PuTlSbO₆ (space group No. 8) by r²SCAN -> magnetisation 0.15 T
FeRbIO₆ (space group No. 149) by r²SCAN -> magnetisation 0.17 T
copper manganite (CuMn₂O₄) (space group No. 74) by r2SCAN+U -> magnetisation 1.11 T
RhMnSbO₆ (space group No. 15) by r2SCAN+U -> magnetisation 0.36 T, spin polarisation at Fermi level 100 %
Np₃CdRb₂S₈ (space group No. 8) by r2SCAN+rVV10 -> magnetisation 0.24 T
AlCu₃Y₄ (space group No. 25) by r²SCAN -> magnetisation 0.003 T, spin polarisation at Fermi level 5 %
double perovskite MoFeCa₂O₆ by r2SCAN+U -> magnetisation 0.40 T; vs experiment: saturation moment per atom = 0.37 μB (monoclinic double perovskite, ceramic, SQUID magnetometry)
ScMg₂I₆ (space group No. 2) by r2SCAN+rVV10 -> magnetisation 0.037 T
PtRu₅V₆ (space group No. 71) by r²SCAN -> magnetisation 0.47 T, spin polarisation at Fermi level 63 %
UCsS₂ (space group No. 166) by r2SCAN+rVV10 -> magnetisation 0.29 T, spin polarisation at Fermi level 98 %
plutonium monoantimonide (PuSb) (space group No. 123) by r2SCAN+rVV10 -> magnetisation 1.25 T, spin polarisation at Fermi level 89 %; vs experiment: PuSb (Fm-3m): net moment = 0.335 μB/atom (by magnetisation measurements)
PdMgAgF₆ (space group No. 15) by r²SCAN -> magnetisation 0.093 T
SnNpK₂Cl₈ (space group No. 10) by r2SCAN+rVV10 -> magnetisation 0.091 T
IrCu₂Cl₈ (space group No. 2) by r2SCAN+rVV10 -> magnetisation 0.15 T, spin polarisation at Fermi level -100 %
Pu₂ZnSrN₄ (space group No. 63) by r²SCAN -> magnetisation 0.78 T
RhY₄Br₅ (space group No. 12) by r2SCAN+rVV10 -> magnetisation 0.001 T, spin polarisation at Fermi level 10 %